| Compound | Symmetry | System | Theory | Remark | Theoretical band gap [eV] | lab value |
|---|---|---|---|---|---|---|
| C2HgN2 | I-42d | - | GLLB-SC | - | 7.43 | - |
| orthorhombic CsY2H7 | Cmmm, no. 65 | - | HSE06 | - | 3.46 | - |
| Ni2AlIn | Pmma | +3.6% shear strain between [010] and [100] | HSE06 | - | 0.00 | - |
| tetragonal CaLaMn4As4 | P4/mmm, no. 123 | - | LDA | - | 0.00 | - |
| Ti4S6SeTe | P3m1 | - | HSE06 | - | 0.00 | - |
| trigonal ZnBiP | P3m1, no. 156 | - | HSE06 | - | 0.00 | - |
| hexagonal Fe3Sn | P6_3/mmc, no. 194 | - | HSEsol | - | 0.00 | - |
| tetragonal TaIrNi2 | P4/mmm, no. 123 | same cell size and shape as TaCoNi2 | r2SCAN+rVV10 | - | 0.00 | - |
| triclinic Ag4Zn2SnSiO8 | P1, no. 1 | (100)-plane biaxial strain: -2.4% | HSE06 | - | 1.67 | - |
| ScGaO3 | R-3 | on the lattice of ScAlO3 | PBEsol | - | 4.79 | - |
| rhombohedral H6SeSBr2 | R3m, no. 160 | (0001)-plane biaxial strain: -1% | r2SCAN+D3(BJ) | doubtful: it relaxed to a cell whose proportions differ from the given one's by over 8% | 4.77 | - |
| monoclinic Ba2Hf2ZrO8 | C2/m, no. 12 | - | HSE06 | - | 5.66 | - |
| monoclinic C18H10Cl2As2 | P2_1/c, no. 14 | - | rVV10 | - | 2.51 | - |
| monoclinic Ba2GeO2S2 | P2_1/m, no. 11 | - | GW (G0W0 from r2SCAN) | - | 4.77 | - |
| tetragonal ScPb2TaO6 | P4/mbm, no. 127 | uniaxially strained by -1% along [100] | HSE06 | - | 2.87 | - |
| chalcopyrite AgInS2 | I-42d | +0.75% biaxial strain in the (001) plane | PBE0-1/3 | - | 2.78 | unstrained AgInS2 (chalcopyrite, I-42d): band gap 1.9 eV (direct, at unspecified low temperature, electroreflectance) |
| trigonal ZrMoSi2C4 | P3m1, no. 156 | P3m1 ordered phase, 10% dissimilar pairs | HSE06 | - | 0.00 | - |
| ScNbO4 | I41/amd | - | HSE06 | - | 5.11 | ScNbO4 (P2/c): optical gap 4.8 eV (from a fit with excitons, not a Tauc plot, at room temperature, by diffuse reflectance, on a powder) |
| monoclinic Y6As2Sb3Bi | C2/m, no. 12 | - | r2SCAN | - | 0.00 | - |
| L12 AgCu3 | Pm-3m, no. 221 | - | LDA | - | 0.00 | - |
| rhombohedral Al5P4Sb | R3m, no. 160 | uniaxially strained by -0.75% along [0001] | HSE06 | - | 0.60 | - |
| trigonal Pt2In3 | P-3m1, no. 164 | uniaxially strained by -1% along [11-20] | r2SCAN | - | 0.00 | - |
| Cs4Ag2PAs | Amm2 | -1.6% biaxial strain in the (100) plane | revPBE0 | - | 2.38 | - |
| YLu2Sc3Pd6 | Immm | +1% uniaxial strain along [001] | HISS | - | 0.00 | - |